Calculated properties

| crystal | symmetry | case | expt. | theory | result |
|---|---|---|---|---|---|
| AlSb | P63/mmc | (10-12) surface plane | - | r2SCAN+rVV10 | E_surf 0.5 J/m^2 |
| Ba3Lu4O9 | R3 | - | - | r2SCAN | hydrostatic charge constant (dh) 2.7 pC/N; minimum principal strain per unit electric field along the polar axis 0.2 pC/N; maximum shear piezoelectric coefficient 4.6 pC/N; max. thickness-shear k² 0.6 %; sensor FOM (clamped thin film) 2.3 GV/m |
| Sc3TaN4 | Cmmm | - | - | r2SCAN, from the Fermi surface | ⟨ωp⟩ 5.52 eV |
| Mg2C | Fm-3m | - | density = 2.503 g/cm³ (cubic) | r2SCAN | ρ 2.53 g/cc; energy relative to competing phases 161 meV atom⁻¹; cohesive energy per atom 3.52 eV per atom |
| tetragonal PbTiO3 | - | - | - | perturbation theory (r2SCAN+U) | electronic relative permittivity εel provided to AMSET 5.9 |
| RbScO2 | R-3m | - | RbScO2 (P63/mmc): volume = 14.63 Å³/atom (diffraction) | r2SCAN | V/N 15 Å³/atom |
| TaVB4 | P6/mmm | (11-24) surface plane | - | r2SCAN | E_surf 2.1 J/m^2 |
| BeCdGe2P4 | I-4 | - | - | r2SCANh | V/N 20 Å³/atom |